First-principles data

1. monoclinic Ta2WMo2Si3 (C2/c), neutral tungsten on the tantalum site (W_Ta), 32-atom host supercell: HSEsol density of states within about 0.4 eV of the Fermi level 0.366 states/eV per atom
2. rhombohedral Ca4IrO6 (R-3c): optB86b-vdW+U largest spin moment on one atom 0.573 μB [experiment: ordered moment = 0.42 μB (for Ir, taking the moments' arrangement from a calculation, at 4 K, by neutron diffraction, on a powder)]
3. wolframite-type MgMoO4 (P2/c): r²SCAN lattice constant a 4.690 Å, lattice constant b 5.700 Å, lattice constant c 4.885 Å, β of the conventional cell 90.03 °
4. Ga8P5Sb3 (Pm), neutral P-on-Ga antisite (site 7 of 8), 32-atom cell, from the pure elements: r2SCAN+rVV10+SOC (remark: doubtful: it includes the strain energy of another functional's geometry) formation energy 1.83 eV
5. hcp Al (P63/mmc), Ga substituting for Al, 1 in 48: LDA (remark: doubtful: it includes the strain energy of another functional's geometry) substitution energy 0.06 eV
6. NbMo3S7Se (Pm), Cr substituting for Mo (next to 6 S), 1 in 6: HSE06+D3(BJ) (remark: doubtful: it includes the strain energy of another functional's geometry) substitution energy 1.05 eV
7. hexagonal TaNi3 (P6_3/mmc), neutral nickel vacancy (V_Ni), 24-atom host supercell: r²SCAN mean outward shift of the defect site's first shell of neighbours -0.016 Å, largest shift of a host atom 0.096 Å
8. monoclinic Sc2Pt2Ga3Al (Cm): HSE06 computed band gap 0.00 eV
9. trigonal Cd3Zn5S4Te4 (P3m1), bismuth incorporated on the tellurium sublattice (Bi_Te) (site 4 of 4), substituted fraction x = 1/12: vdW-DF2 (remark: doubtful: the moment doesn't fit the electron count, so bands are partly filled on this k-mesh) net spin moment of the cell 0.738 μB, largest spin moment on one atom 0.154 μB
10. tetragonal Ba2InO3F (P4/nmm): HSE06 computed band gap 3.61 eV [experiment: band gap = 4.28 eV (powder, diffuse reflectance)]
11. tetragonal V5S4 (I4/m), tin incorporated on the vanadium sublattice (Sn_V) (7-fold site), substituted fraction x = 1/15: r²SCAN lattice constant a 9.008 Å, lattice constant c 3.246 Å, mean distance from the doped site to its 7 nearest neighbours 2.657 Å, change in volume per atom 4.250 %
12. monoclinic IrPtCo6Si4 (Pm): PBEsol density of states within about 0.4 eV of the Fermi level 0.843 states/eV per atom, spin polarisation near the Fermi level -12.69 %, largest spin moment on one atom 0.646 μB, energy of mixing from IrCo3Si2 and PtCo3Si2 in the Pmc21 structure 2.360 meV/atom